Computed values

crystal; space group; case; observed; method; remark; result
Li2PdO2; Immm, orthorhombic; -1.5% uniaxial strain along [010]; -; PBE0@PBE; -; calculated smallest direct gap 4.509 eV
In2B2N3As; Cm, monoclinic; -; -; DFT-PBE; -; "cell length a 12.13 Å; b-axis length 3.366 Å; lattice constant c 5.610 Å; volumetric mass density 5.890 g cm⁻³; average nearest-neighbor distance ⟨dNN⟩ 1.756 Å; ∠(a, c) of the conventional cell 115.0 °"
Ti3Se2O4; C2, monoclinic; +1.5% biaxial strain in the (001) plane; -; DFT-PBE; -; calculated band-gap energy 1.38 eV
Sn (elemental tin); Pm-3m, cubic; -; -; optB88-vdW; -; average DOS within approximately ±0.4 eV of the Fermi level 0.605 states/eV per atom
BaSnHf2O6; Pmm2, orthorhombic; +1.6% biaxial strain in the (001) plane, other dimensions held; -; GLLB-SC; doubtful; harmonic mean of the directional hole effective masses 2.316 m_e
SbAlP2; P-4m2, tetragonal; -; -; r2SCAN+D3(BJ); -; cell volume per atom 24.4 Å^3/atom
Hf2ZrV; Imm2; -0.5% biaxial strain in the (001) plane; -; DFT-PBE; -; "maximum distance from Hf to its first-shell neighbors 3.462 Å; strain perpendicular to the (001) plane 0.676 %"
rhombohedral perovskite BiAlO3; -; -1.5% biaxial strain in the (0001) plane; -; DFT-PBEsol; -; "harmonic mean of the directional hole effective masses 1.619 m_e; ΔE vs. the undeformed cell 6.887 meV atom⁻¹; ⟨σ∥⟩ (tension positive) -6.445 GPa"
ordered NiGe0.25Si0.75; R3, rhombohedral; -; -; PET-OMat-S (machine-learned potential); without LO-TO splitting; maximum zone-center phonon frequency (no LO-TO splitting) 358 cm⁻¹
Sr2Pb2ZrSnTi2O12; I4mm; -3% biaxial strain in the (110) plane; -; DFT-PBEsol; doubtful; electron band mass 0.70 m_e
ordered W0.75Mo0.25Se2; P-6m2, hexagonal; -; -; rVV10; -; ΔEf -0.49 eV atom⁻¹
rocksalt lithium chloride; -; -2% biaxial strain in the (001) plane; -; PBE+D3(BJ); -; "ΔE vs. the undeformed cell 4.344 meV atom⁻¹; ⟨σ∥⟩ (tension positive) -1.880 GPa"
Cd3Sc2SiO8; Cm, monoclinic; -; -; DFT-r2SCAN; -; electron band mass 0.34 m_e
hcp titanium; -; -; plasma energy 2.52 eV (Drude fit by eye to infrared optical constants); DFT (LDA); -; "average DOS within approximately ±0.2 eV of the Fermi level 1.083 states/eV per atom; average band velocity magnitude at EF 2.699 10⁵ m/s; intraband plasma frequency ωp (isotropic average) 4.064 eV; ωp (basal plane) 4.026 eV; ħω_p,c 4.140 eV; direction-averaged resistivity scaling figure of merit (ρ0λ) 10.88 10⁻¹⁶ Ω m²"
CdCl2 (cadmium dichloride); -; freestanding sheet; -; WC; -; electron band mass 0.49 m_e
PtTe2 (platinum ditelluride); -; freestanding sheet; -; DFT-PBE; without LO-TO splitting; maximum zone-center phonon frequency (no LO-TO splitting) 175 cm⁻¹